Simulation summary

BaPt₂Au₃ (space group Cmmm) by DFT (PBEsol) -> cell volume per atom 20.3 Å³/atom
ZrHf₂SSe₅ (space group P3m1) by HSE06+D3(BJ) -> m_e* 0.45 mₑ
KNaI₂Cl₄ (space group P1̄) by r2SCAN+D4 -> cell volume per atom 32.9 Å³/atom
W2Nb (space group Cmcm), +2.4% biaxial strain in the (100) plane by PET-OMAD-S (machine-learned potential) (remark: without LO-TO splitting) -> ω_max(Γ) 234 cm^-1
Na₃TeF (space group Pm3̄m) by r2SCAN meta-GGA -> calculated bandgap energy 3.02 eV
ZnBi₂SnO₆ (space group R3) by HSE06 hybrid DFT -> calculated direct gap E_g,dir 4.497 eV
WRuAl (space group I4mm) by WC -> basal-plane ρλ 12.84 10⁻¹⁶ Ω m², ρ_0λ along c 10.75 10⁻¹⁶ Ω m²
WNiCu₂ (space group P4mm) by r2SCAN meta-GGA (remark: without LO-TO splitting) -> ω_max(Γ) 266 cm^-1
A15 Mo3Sn (space group Pm-3n) by DFT-LDA -> cell volume per atom 15.9 Å³/atom
IrPtGe (space group P6̄2m) by r2SCAN+SOC -> density of states N(E) averaged over approximately E_F ± 0.2 eV 0.722 states/eV per atom
HfRh2Cu (space group P4/mmm) by HSE06 hybrid DFT (remark: without LO-TO splitting) -> ω_max(Γ) 217 cm^-1
Zr2PbGeS6Se2 (space group Cm) by vdW-DF3-opt1 -> heat of formation -0.96 eV atom⁻¹
Sc₄Bi₃Te (space group Cmmm) by r2SCAN+SOC -> heat of formation -0.96 eV atom⁻¹
Cu2ZrCl6 (space group R3) by rVV10 -> heat of formation -1.38 eV atom⁻¹
W₄C₂SiGe (space group P6̄m2) by DFT-LDA -> cell volume per atom 12.8 Å³/atom
CaLa2InN (space group P4/mmm) by MS-B86bl -> calculated bandgap energy 0.00 eV
Ca₂MgN₂ (space group C2/m) by r2SCAN meta-GGA (remark: without LO-TO splitting) -> ω_max(Γ) 572 cm^-1
Mg₂PtAg (space group Pmmm) by MS-PBEl -> heat of formation -0.56 eV atom⁻¹
Ca₂MgPAs (space group Cmc2₁) by PET-OMat-S (machine-learned potential) -> heat of formation -1.07 eV atom⁻¹
TiBiSe₂ (space group P6̄m2) by DFT-LDA (remark: doubtful) -> density of states N(E) averaged over approximately E_F ± 0.2 eV 0.692 states/eV per atom
Mn2CSb (space group P63/mmc), on the lattice of Nb2CSb by DFT-LDA -> density of states N(E) averaged over approximately E_F ± 0.2 eV 0.562 states/eV per atom, spin polarisation near the Fermi level -8.00 %, largest local spin magnetic moment μ_spin 2.354 μ_B
LaCuGa₂ (space group R3̄m), cell parameters taken from LaAuGa₂ by r2SCAN+SOC -> density of states N(E) averaged over approximately E_F ± 0.2 eV 0.432 states/eV per atom, average v_F 5.596 10⁵ m/s
Sr₂TaNbF₁₄ (space group Pm), +1.5% (001) biaxial strain by DFT (PBEsol) -> static dielectric constant ε_0 10.6
zinc-blende HgTe by HSE06 hybrid DFT -> calculated bandgap energy 0.00 eV [experimental value: band gap 0 eV (a semimetal, at an unstated temperature)]